Simulation summary

* Cs2NaYBr6 (P21/c): r²SCAN+rVV10 formation enthalpy -2.11 eV per atom
* BaCoOsO6 (P312, No. 149): r²SCAN+U formation enthalpy -1.71 eV per atom
* NbTe2 (Fmm2, No. 42): r²SCAN+rVV10 formation enthalpy -0.54 eV per atom
* SnSO4 (P-1, No. 2): r²SCAN+rVV10 formation enthalpy -1.51 eV per atom [measured: SnSO4 (Pnma): formation enthalpy = -887 kJ/mol]
* KIO2F2 (Pca2_1, No. 29): DFT-r2SCAN formation enthalpy -1.55 eV per atom [measured: formation enthalpy = -876.5 kJ/mol (298 K, solution calorimetry)]
* Zr4SbN2S (P-6m2, No. 187): DFT-r2SCAN formation enthalpy -1.53 eV per atom
* Rb2PmPuTe4 (P2/m, No. 10): r²SCAN+rVV10 formation enthalpy -1.56 eV per atom
* Rb2SmTmS4 (P2/m, No. 10): r²SCAN+rVV10 formation enthalpy -2.16 eV per atom
* La5Rh2Pd2 (Cmce): DFT-r2SCAN formation enthalpy -0.73 eV per atom
* Ca(AsF6)(BF4) (Pnma, No. 62): DFT-r2SCAN formation enthalpy -3.04 eV per atom
* RuSeS (Fdd2): DFT-r2SCAN formation enthalpy -0.55 eV per atom
* Y3Ni2AuIn3 (P-62m, No. 189): DFT-r2SCAN formation enthalpy -0.62 eV per atom
* RbFePaO5 (C2/c): r²SCAN+U formation enthalpy -2.52 eV per atom
* SrLa5In4 (P4/mmm, No. 123): DFT-r2SCAN formation enthalpy -0.48 eV per atom
* RuAsSe (P2_1, No. 4): DFT-r2SCAN formation enthalpy -0.51 eV per atom
* Tl2Hg(SeO3)2 (R-3m): DFT-r2SCAN formation enthalpy -0.81 eV per atom
* Ba14Sn3As12 (R3, No. 146): r²SCAN+rVV10 formation enthalpy -1.26 eV per atom
* NbNiRuZn (F-43m, No. 216): DFT-r2SCAN formation enthalpy -0.24 eV per atom
* NbWZn4 (F-43m, No. 216): DFT-r2SCAN formation enthalpy -0.09 eV per atom
* La2PdPt3P4 (P-4m2, No. 115): DFT-r2SCAN formation enthalpy -1.15 eV per atom
* KErTe2 (R-3m, No. 166): r²SCAN+rVV10 formation enthalpy -1.64 eV per atom
* Sc6PdPt5 (Cmmm, No. 65): DFT-r2SCAN formation enthalpy -1.25 eV per atom
* KSnMoF6 (P3, No. 143): r²SCAN+U formation enthalpy -2.73 eV per atom
* La8CoMn7O24 (Pm-3m): r²SCAN+U formation enthalpy -2.91 eV per atom